First-principles data

hexagonal close-packed Ir, +3.6% biaxial strain in the (11-20) plane, other dimensions held
functional: optB88-vdW
density of states within about 0.2 eV of the Fermi energy: 1.439 states/eV per atom
average Fermi velocity: 4.637 10⁵ m/s
strain energy: 81.71 meV per atom
average in-plane stress (tensile positive): 22.47 GPa

aluminum antimonide AlSb (F-43m), +2% uniaxial strain along [110]
functional: DFT (r2SCAN)
remark: without LO-TO splitting
ω_max(Γ): 315 cm^-1
lab value: unstrained AlSb (F-43m): highest zone-centre phonon 319 cm⁻¹ (infrared reststrahlen reflectivity)

GaN4Sb3 (P3m1)
functional: DFT (PBEsol)
ΔEf: 0.40 eV/atom

zinc indium gallium oxide Zn4InGaO7 (P63/mmc), +3% uniaxial strain along [1-100], other dimensions held
functional: DFT (r2SCAN)
strain energy: 7.641 meV per atom
uniaxial stress (tension positive): 6.814 GPa